DFT results

| compound | symmetry | system | method | remark | magnetic moment [μB per atom] | measured |
|---|---|---|---|---|---|---|
| YCo2In | P63/mmc | - | r²SCAN | - | 0.55 | - |
| IrO$_{8}$SbTl$_{2}$ | Cmmm | - | LAK | - | 0.17 | - |
| MnNi2Al | Cmmm | on the lattice of MnPt2Al | DFT-LDA | - | 1.07 | - |
| KO$_{6}$VW | Ima2 | - | PBE+U | - | 0.00 | - |
| 1T-CrTe2 | P-3m1 | on the lattice of NbTe2 | DFT-LDA | - | 0.77 | unstrained CrTe2 (P-3m1): saturation moment per atom 0.5667 μB |
| IrMnO$_{4}$ | P2$_{1}$ | constrained to the MnCoO$_{4}$ lattice | BEEF-vdW | - | 0.51 | - |
| MnCu3Zn4 | P4/mmm | - | r²SCAN | doubtful: it relaxed to a cell whose proportions differ from the given one's by over 8% | 0.47 | - |
| CdNi$_{7}$ | Fm$\bar{3}$m | constrained to the Ni$_{7}$Zn lattice | GGA-PBEsol | doubtful | 0.37 | - |
| Al$_{5}$Ir$_{4}$Mn | P4/mmm | constrained to the MnCo$_{4}$Al$_{5}$ lattice | DFT-LDA | - | 0.11 | - |
| FeGaNi$_{2}$ | P4/mmm | at 2.5 GPa | GGA-PBEsol | - | 0.76 | FeGaNi2 (orthorhombic martensite) at ambient pressure: saturation moment per atom 0.792 μB (5 K) |
| BiF$_{6}$Ti | R$\bar{3}$ | - | GGA-PBEsol | - | 0.12 | - |
| CoGeMnPt | F$\bar{4}$3m | - | r2SCAN+SOC | - | 1.49 | - |
| VPt7 | Fm-3m | at 8 GPa | LAK | doubtful | 0.12 | - |
| Co$_{3}$Ni$_{3}$Ru | R3m | - | r2SCAN+rVV10 | - | 1.21 | - |
| Fe$_{6}$GaTl | P4/mmm | under biaxial strain of +1.5% in the (001) plane | HSE | - | 2.08 | - |
| CoLi$_{4}$S$_{7}$Sn$_{2}$ | C2 | - | rSCAN | - | 0.21 | - |